Simulation summary

Pd₂Si (P31m, no. 157), arsenic incorporated on the palladium sublattice (As(Pd)) (4-fold site), 1 in 18 / r²SCAN / lattice constant a: 6.520 Å / lattice constant c: 3.541 Å / mean distance from the doped site to its 4 nearest neighbours: 2.565 Å / change in volume per atom: 2.377 %
NpIn3 (Pm-3m) / PBEsol / lattice constant a: 4.548 Å
In8N3As5 (I-4m2), Sb substituting for As (site 2 of 2), 1 in 10 / r²SCAN / lattice constant a: 8.113 Å / lattice constant c: 11.38 Å / mean distance from the doped site to its 4 nearest neighbours: 2.707 Å / change in volume per atom: 1.614 %
NaF3 (R-3m), O substituting for F (4-fold site), 1 in 24 / r²SCAN / lattice constant a: 3.617 Å / lattice constant c: 15.99 Å / mean distance from the doped site to its nearest neighbour: 1.367 Å / change in volume per atom: 1.391 %
CsKMgPb (Pm, no. 6), antimony incorporated on the lead sublattice (Sb(Pb)), 1 in 12 / r²SCAN / lattice constant a: 7.421 Å / lattice constant b: 6.715 Å / lattice constant c: 7.393 Å / mean distance from the doped site to its 2 nearest neighbours: 2.796 Å / change in volume per atom: -0.686 %
In3Al3PAs5 (Pm) / r²SCAN / lattice constant a: 7.163 Å / lattice constant b: 4.136 Å / lattice constant c: 10.16 Å
LiCaBi (Pnma, no. 62) / PBEsol / lattice constant a: 7.695 Å / lattice constant b: 4.687 Å / lattice constant c: 8.399 Å / density: 5.613 g/cm³ / mean distance to the nearest neighbour: 2.956 Å / shortest distance between two atoms: 2.820 Å [lab value: a = 7.729, b = 4.713, c = 8.422 Å (on the paper's own axes)]
Sc₄PAsSb₂ (P2/m, no. 10) / r²SCAN / lattice constant a: 6.852 Å / lattice constant b: 3.951 Å / lattice constant c: 6.993 Å
LiNbO₂ (P6₃/mmc, no. 194), cobalt incorporated on the niobium sublattice (Co(Nb)), 5.56% Co / r²SCAN / lattice constant a: 2.901 Å / lattice constant c: 10.41 Å / mean distance from the doped site to its 6 nearest neighbours: 2.155 Å / change in volume per atom: -0.341 %
Cs₂CrHg₂Br₄ (I4/mmm, no. 139) / r²SCAN / lattice constant a: 8.227 Å / lattice constant c: 9.292 Å
Hg2Ge2P3As (C2), Si substituting for P (site 2 of 2), 1 in 12 / r²SCAN / lattice constant a: 12.46 Å / lattice constant b: 5.765 Å / lattice constant c: 5.808 Å / mean distance from the doped site to its 4 nearest neighbours: 2.433 Å / change in volume per atom: 0.347 %
Ta2BP (P63/mmc) / r²SCAN / lattice constant a: 3.336 Å / lattice constant c: 11.59 Å
ZrTa2N (P4/nmm) / r²SCAN / lattice constant a: 3.323 Å / lattice constant c: 11.15 Å / density: 12.60 g/cm³ / mean distance to the nearest neighbour: 2.306 Å / shortest distance between two atoms: 2.094 Å
TiGeO₄ (I4₁md, no. 109) / r²SCAN / lattice constant a: 6.350 Å / lattice constant c: 5.874 Å
Fe₁₄AlSi (P4/mmm, no. 123) / r²SCAN / lattice constant a: 5.753 Å / lattice constant c: 5.667 Å
Mo2S2SeTe, Br substituting for Se in a sheet, 1 in 6 / HSE06 / lattice constant a: 3.287 Å / lattice constant b: 5.631 Å / height between the outermost atoms: 3.751 Å / mean distance from the doped site to its 3 nearest neighbours: 2.656 Å / change in area per atom: 0.671 %